Calculated properties

GGA-PBE predicts that tetragonal Cr<sub>4</sub>ScP<sub>2</sub> (P4<sub>2</sub>/mnm) has a highest spin moment of any atom of 0.000 μ_B.

HSE06 hybrid DFT predicts that cubic Pt<sub>2</sub>Ni (Fm-3m) has a highest spin moment of any atom of 1.421 μ_B.

r2SCAN meta-GGA predicts that monoclinic FeMnB<sub>8</sub> (P2/m) has a highest spin moment of any atom of 0.673 μ_B.

r2SCAN meta-GGA predicts that orthorhombic GaCoRbF<sub>6</sub> (Imma) has a highest spin moment of any atom of 2.760 μ_B.

PBE+U gives EuOs2Si2 (Fddd) a highest spin moment of any atom of 6.700 μ_B.

PBE+U gives tetragonal Mn<sub>3</sub>GeO<sub>5</sub> (P-42<sub>1</sub>m) a highest spin moment of any atom of 4.610 μ_B.

PBE+U gives orthorhombic Rh<sub>8</sub>Eu<sub>3</sub>C<sub>6</sub> (Fmmm) a highest spin moment of any atom of 6.750 μ_B.

r2SCAN meta-GGA predicts that rhombohedral K<sub>2</sub>B<sub>2</sub>MnO<sub>6</sub> (R-3m) has a highest spin moment of any atom of 2.820 μ_B.

r2SCAN meta-GGA gives a 2D form of FeVBr<sub>6</sub> a highest spin moment of any atom of 3.846 μ_B.

r2SCAN meta-GGA gives monoclinic IrLi<sub>2</sub>O<sub>3</sub> (C2/m) a highest spin moment of any atom of 0.577 μ_B. Measurements on IrLi2O3 (Fddd) find an ordered moment of 0.47 μB (for Ir, for a moment that rotates on an ellipse, at 5.6 K, by neutron diffraction, on a powder).

GGA-PBEsol gives BaCaV2O6 (P-6m2) a highest spin moment of any atom of 0.211 μ_B.

r2SCAN meta-GGA gives hexagonal MnCaS<sub>3</sub> (P6<sub>3</sub>mc) (in the unit cell of SrMnS<sub>3</sub>) a highest spin moment of any atom of 3.057 μ_B.

GGA-PBE predicts that hexagonal Fe<sub>12</sub>K<sub>2</sub>P<sub>7</sub> (P-6) has a highest spin moment of any atom of 1.400 μ_B.

r2SCAN meta-GGA gives Ba2FeAs2O8 (C2/m) a highest spin moment of any atom of 3.660 μ_B.

vdW-DF-C09 gives tetragonal ZnMnPb<sub>2</sub>O<sub>4</sub> (P4/mmm) (remark: not the ground state) a highest spin moment of any atom of 3.445 μ_B.

PBE+U gives rhombohedral Al<sub>2</sub>Co<sub>3</sub>Fe<sub>12</sub>Gd<sub>2</sub> (R-3m) a highest spin moment of any atom of 7.070 μ_B.